Computed values

crystal; symmetry; system; experiment; functional; mean atomic volume [Å³ per atom]
ZrMoN2; P-6m2, hexagonal; -; -; GGA-PBEsol; 12.6
rock-salt CsF; Fm-3m; -; volume 27.11 Å³/atom (diffraction); r²SCAN; 27.2
ordered InP0.5Sb0.5; R3m, rhombohedral; P = 6 GPa; -; GGA-PBEsol; 27.7
NaNdS2; R-3m; -1% biaxial strain in the (0001) plane; -; PET-OMat-S+D3(BJ) (machine-learned potential); 23.3